CoOsAs4 (space group C2/m)
functional: r2SCAN
net magnetic moment μ: 0.00 μB per atom

NdAgSb2 (space group P4/nmm)
functional: r2SCAN+rVV10
remark: 4f moments left out
net magnetic moment μ: 0.00 μB per atom

cubic BaCl2 (space group Fm-3m), spin-paired calculation
functional: r2SCAN
atomic volume: 33.0 A^3/atom
experiment: BaCl2 (Fm-3m): volume = 32.95 Å³/atom (diffraction)

ScTiNiB6 (space group Pmma)
functional: r2SCAN
E_form: -0.75 eV atom⁻¹

Li3Mn3GeAs2 (space group P-62m)
functional: r2SCAN
remark: the magnetic order is undecided
maximum local magnetic moment: 4.17 μB
μ0M: 0.00 T
absolute DOS spin polarization at EF: 0.0 %
lowest energy among non-FM spin configurations, referenced to FM: -127 meV per magnetic atom

VOF (space group Pna2_1)
functional: r2SCAN
atomic volume: 10.7 A^3/atom

Sc2GeF8 (space group Pm)
functional: HSE06
theoretical bandgap: 4.99 eV

Rb2SeCl2F4 (space group I4/mmm)
functional: r2SCAN
E_form: -2.02 eV atom⁻¹

NaMn(CN)3 (space group R-3)
functional: r2SCAN
remark: the magnetic order is undecided
net magnetic moment μ: 0.00 μB per atom

BiAsTe3 (space group C2/m)
functional: r2SCAN+D4
atomic volume: 32.4 A^3/atom

BC2N (space group R3m)
functional: r2SCANh
net magnetic moment μ: 0.00 μB per atom

CsYCuSe3 (space group Cmcm)
functional: r2SCAN+rVV10
remark: the magnetic order is undecided
net magnetic moment μ: 0.00 μB per atom

LuMn2Ge2 (space group I4/mmm)
functional: r2SCAN
atomic volume: 17.4 A^3/atom

BaNiF6 (space group R-3m)
functional: r2SCAN
E_form: -2.78 eV atom⁻¹

K2PdH6 (space group Fm-3m)
functional: r2SCAN
E_form: -0.29 eV atom⁻¹

Li2SiF6 (space group P312)
functional: DD-r2SCANH
theoretical bandgap: 15.30 eV